## TaNbO5 in Pmc2_1, biaxially strained by -2.25% in the (001) plane
r2SCAN meta-GGA results
average electron effective mass: 0.77 m_0

## WNb3S7Se in P3m1, at 1.5 GPa
WC results
calculated electronic band gap: 0.00 eV

## MoRe3S4Te4 in R3m
SevenNet-l3i5 (machine-learned potential) results
elastic modulus C44: 14.52 GPa

## B1 cadmium telluride, biaxially strained by -4.5% in the (001) plane
DFT (PBEsol) results
cell volume per atom: 25.3 Å³ per atom
measured: unstrained CdTe (F-43m): volume = 34.01 Å³/atom (diffraction)

## AlB2N3 in P6_3mc, biaxially strained by -0.5% in the (0001) plane
PET-MAD-S 1.6 (machine-learned potential) results
strain energy: 0.841 meV atom⁻¹
average in-plane stress (σxx + σyy)/2 (tensile > 0): -3.674 GPa

## Cd3CS in Pmmm
DFT (PBE) results
E_form: 0.45 eV per atom

## Ni8Ge3Si in Pmm2, -1.5% uniaxial strain parallel to [010]
DFT (PBEsol) results
cell volume per atom: 11.1 Å³ per atom

## BaFe2S3 in Cmcm, -1.5% uniaxial strain parallel to [100]
DFT (PBE) results
remark: doubtful
maximum distance from Fe to its first-shell neighbors: 2.175 angstrom
average transverse strain: 0.435 %

## Li2CoGeO4 in P2/m
DFT (PBE) results
cell volume per atom: 9.2 Å³ per atom

## 2H-gallium antimonide, at a pressure of 2 GPa
PET-OMAD-S (machine-learned potential) results
H − H(R-3m): -194.0 meV atom⁻¹

## WMo3O12 in Pm
r²SCAN+rVV10 results
remark: doubtful: it includes the strain energy of another functional's geometry
E_form: -2.10 eV per atom

## L12-ordered Fe3Pt
DFT-LDA results
remark: doubtful: the run may have ended in a false, metastable or unconverged electronic or spin state
bulk modulus B0: 34 GPa

## MgSnO2 in P4mm
DFT-LDA results
average electron effective mass: 0.51 m_0

## cubic perovskite cesium germanium iodide
DFT (PBEsol) results
arithmetic mean of the Voigt and Reuss shear moduli: 12.96 GPa
Young's modulus (Voigt–Reuss–Hill average): 32.40 GPa
elastic modulus C11: 48.68 GPa
elastic modulus C12: 8.07 GPa
elastic modulus C44: 9.52 GPa

## alpha-lithium nitride, -1% uniaxial strain parallel to [0001]
BLYP results
calculated Eg^dir: 1.617 eV

## Pd3Ag3Sn2 in Pmm2, biaxially strained by -2.4% in the (100) plane
DFT (PBEsol) results
mean density of states in a window of roughly ±0.2 eV centred on EF: 0.380 states/eV per atom
average in-plane stress (σxx + σyy)/2 (tensile > 0): -5.437 GPa

## PtPdNi2Si4 in Pm, biaxially strained by +2% in the (001) plane
DFT (PBE) results
unit-cell parameter a: 5.520 angstrom
b lattice parameter: 3.542 angstrom
cell length c: 5.755 angstrom
crystal density: 7.840 g/cc
mean nearest-neighbour (NN) spacing: 2.371 angstrom
shortest Pd–neighbor distance in the first coordination shell: 2.373 angstrom

## melonite (nickel ditelluride), biaxially strained by +1% in the (0001) plane
DFT-LDA results
lowest ω_opt(Γ) (< 0 if imaginary): 83.69 1/cm

## Zr6BSnSi in P-6
PET-OMat-S (machine-learned potential) results
lowest ω_opt(Γ) (< 0 if imaginary): 107.5 1/cm

## Sn2Si3 in Imm2, lattice fixed to that of Ge2Si3
DFT (PBE) results
mean density of states in a window of roughly ±0.2 eV centred on EF: 0.090 states/eV per atom

## Ga6Al2P7As in P3m1, +2.25% (0001) biaxial strain, out-of-plane dimension fixed
r2SCAN meta-GGA results
mean nearest-neighbour (NN) spacing: 2.394 angstrom
shortest P–neighbor distance in the first coordination shell: 2.388 angstrom
maximum distance from P to its first-shell neighbors: 2.412 angstrom

## ZrVN2 in R-3m, lattice fixed to that of ZrTiN2
DFT (PBEsol) results
mean nearest-neighbour (NN) spacing: 2.166 angstrom
average distance from the V site to its 6 nearest neighbors: 2.137 angstrom

## rocksalt sodium bromide in Fm-3m, biaxially strained by +4.5% in the (001) plane
PW91 results
calculated electronic band gap: 3.91 eV
measured: unstrained NaBr (Fm-3m): band gap = 7.1 eV

## CuZnO2 in R3m
r2SCAN meta-GGA results
mean density of states in a window of roughly ±0.2 eV centred on EF: 0.617 states/eV per atom
mean Fermi velocity ⟨vF⟩: 2.434 10⁵ m/s

## trigonal tellurium in P3_221, +1.2% uniaxial strain parallel to [0001]
r2SCAN meta-GGA results
lowest ω_opt(Γ) (< 0 if imaginary): 81.61 1/cm

## MgZn2Se3 in P3m1
HSE06@PBE results
calculated Eg^dir: 2.543 eV

## ZrHfO4 in Pmmn, lattice fixed to that of ZrTiO4
revTPSS results
average electron effective mass: 0.97 m_0

## Mg2PI in P3m1
PBE+D3+SOC results
remark: doubtful
orientationally averaged effective hole mass (harmonic average): 0.456 m_0

## SbB5P6 in Amm2
DFT-LDA results
mean density of states in a window of roughly ±0.4 eV centred on EF: 0.281 states/eV per atom

## VTiCN in R3m, +2% uniaxial strain parallel to [1-100]
PET-OMat-S (machine-learned potential) results
strain energy: 4.191 meV atom⁻¹
longitudinal stress in uniaxial tension (+) or compression (−): 7.194 GPa

## ScYN2 in P3m1, lattice fixed to that of ScInN2
DFT (PBEsol) results
low-frequency dielectric constant: 12.1

## sodium iron arsenide in P4/nmm, biaxially strained by -2% in the (001) plane
DFT (PBE) results
calculated electronic band gap: 0.00 eV